## ZrIr2 [Fd-3m], compare: structure
LDA against the same structure results
LDA energy relative to the lower-energy structure reported for its trial: 121 meV atom⁻¹

## monoclinic Pt₄BiP₆ [C2/c]
r²SCAN results
net magnetic moment μ: 0.00 μB per atom

## monoclinic Au₃InBi(100) [P2₁/c]
r2SCAN+rVV10 results
γ_surf: 0.41 J/m2

## Tb2ScNi2 [C2/m]
r²SCAN results
ρ_calc: 7.57 g/cm³
energy above the lowest-energy combination of other phases: 31 meV atom⁻¹
DOS at EF: 0.85 per eV per atom

## HgCdO2 [C2/m]
HSE06 results
calculated minimum direct band gap: 1.99 eV

## cubic arsenic triselenide (As₄Se₆) [Fd3̄m]
r2SCAN+rVV10 results
mean atomic volume: 36.9 A^3/atom
lab value: As4Se6 (P21/c): volume 25.93 Å³/atom (diffraction)

## Mn3Ni4Sb3 [Imm2]
r²SCAN results
mean atomic volume: 15.7 A^3/atom

## tetragonal V₄CuGe₂As [I4/mcm]
r²SCAN results
mean atomic volume: 14.0 A^3/atom

## tetragonal Li₂PbZnO₄(100) [I4̄]
band alignment in G0W0 (on r2SCAN's bands) results
G₀W₀ ionization energy (IE) of the lowest-energy facet: 8.73 eV
electron affinity χ at the G_0W_0 level: 5.90 eV

## trigonal Sr₄Ca₂Se₃Cl₆ [P31m]
rev-vdW-DF2 results
calculated minimum direct band gap: 3.70 eV

## cubic CaAu₅ [F4̄3m]
r2SCAN+rVV10 results
mean atomic volume: 19.4 A^3/atom

## rhombohedral TiTaC₂ [R3̄m]
r²SCAN results
calculated band-gap energy: 0.00 eV

## threefold-coordinated oxygen vacancy adjacent to Sn in HfO₂ at Δμ(O) = −1 eV
HSE06 results
trap depth of the first electron: 2.30 eV
structural relaxation energy associated with the first electron: 1.68 eV
correlation energy U of the defect center: -0.621 eV
binding energy Eb: 0.417 eV

## hexagonal CsThAu₄ [P6/mmm]
r²SCAN results
ρ_calc: 10.94 g/cm³
energy above the lowest-energy combination of other phases: 15 meV atom⁻¹
cohesive energy: 3.96 eV atom⁻¹
DOS at EF: 0.58 per eV per atom

## orthorhombic TiW₃(010) [Immm]
r²SCAN results
work function: 4.79 eV

## tetragonal Ba₂Ir₃Ga₃ [P4/nmm]
a learned potential, on a structure that the potential relaxed and DFT didn't results
volume of the MLFF-optimized structure without DFT optimization: 21.43 A^3/atom
ΔEf with both energy and relaxation from an ML potential instead of DFT: -0.444 eV atom⁻¹
machine-learned force field energy above the hull of competing phases (MLFF-optimised geometry, not optimised by DFT): 88 meV atom⁻¹